Calculated properties

| compound | space group | case | functional | remark | result | expt. |
|---|---|---|---|---|---|---|
| monoclinic Ga₅AlN₆ | Cm | - | GFN1-xTB (tight binding) | - | lowest ω_opt(Γ) (< 0 if imaginary) 96.40 cm^-1 | - |
| phoenicochroite (CrPb₂O₅) | - | uniaxial strain ∥ [100]: +1.6%, transverse dimensions constant | DFT-r2SCAN | - | average nearest-neighbor distance 1.891 Å; minimum first-shell distance around Cr 1.639 Å; maximum first-shell bond length around chromium 1.656 Å | - |
| SnPtSe₄ | - | two-dimensional structure, +1% equibiaxial in-plane strain | DFT (LDA) | - | ionization potential 5.7 eV | - |
| tetragonal BaCa₄Si₃ | P4/mmm | - | SevenNet-l3i5 (machine-learned potential) | - | V/N 30 Å³/atom | - |
| Zr2WMoN4 | Cm | - | PET-OMAD-S (machine-learned potential) | - | K0 282 GPa | - |
| bct Sn | I4/mmm | - | SevenNet-l3i5 (machine-learned potential) | doubtful: it relaxed to a cell whose proportions differ from the given one's by over 8% | V/N 28 Å³/atom | volume = 29.51 Å³/atom (diffraction) |
| tetragonal SrO | P4/nmm | - | DFT (LDA) | - | V/N 15 Å³/atom | SrO (Fm-3m): volume = 14.99 Å³/atom (diffraction) |
| trigonal Pt₃S₄Se₂ | P3̄m1 | (0001) biaxial strain, ε∥ = +3%, ε⊥ = 0 | rVV10 | doubtful | E(ε) − E(0) 24.39 meV atom⁻¹ | - |
| YGaAl2N4 | C2/m | -0.5% uniaxial strain along [100] | LAK | doubtful: it relaxed to a cell whose proportions differ from the given one's by over 8% | calculated minimum direct band gap 2.439 eV | - |
| InGaAlN3 | Imm2 | - | DFT-PBE | - | formation energy -0.6 eV per atom | - |
| orthorhombic CoNiGeSi | Pmn2₁ | biaxially strained by -1.2% in the (001) plane | DFT-PBEsol | - | density of states within about 0.2 eV of the Fermi energy 0.394 states/eV per atom | - |
| monoclinic Mg₂CdZnSe₄ | Pm | - | DFT-PBEsol | doubtful: it includes the strain energy of another functional's geometry | formation energy -0.9 eV per atom | - |